DFT results

DFT-r2SCAN gives ScTaOs2(110) in Fm-3m a WF of 4.5 eV.
r²SCAN+rVV10 gives dolomite CaMg(CO3)2 in R-3 a mean atomic volume of 10 Å^3/atom. As measured, it has a volume of 10.67 Å³/atom (297 K, diffraction).
isotropic Eliashberg theory in r²SCAN predicts that ordered Ba0.5Ca0.5Cd2 in P6/mmm has a r2SCAN-based critical temperature within the isotropic Migdal–Eliashberg formalism of 1.4 K.
Boltzmann equation in PET-MAD, on a structure that the potential relaxed and DFT didn't, with Sc's mass set to 96 gives scandium orthoaluminate in P2_1/m (temperature: 300, mass of: Sc, mass: 96.0) a mean phonon thermal conductivity at room temperature from ML-potential Boltzmann transport with mass substitution on one element of 21.76 W/m-K, a phonon thermal conductivity κ_ph in the best heat-conducting direction at room temperature with the mass of one atomic species altered (Boltzmann transport, machine learning interatomic potential) of 31.18 W/m-K, a lattice thermal conductivity along the least conductive direction at room temperature (BTE, machine-learned potential, atomic mass of one element changed) of 16.30 W/m-K, a ratio of maximum to minimum directional lattice thermal conductivity at room temperature from the Boltzmann transport equation with a machine learning potential and a modified atomic mass for one element of 1.91, a MLIP-BTE mean phonon thermal conductivity κ_ph at room temperature with no isotopic disorder and the atomic mass of one element replaced of 21.77 W/m-K and a mean frequency-normalised phonon broadening at room temperature from Boltzmann transport using an ML force field with one element's atomic mass artificially changed of 1.30 %.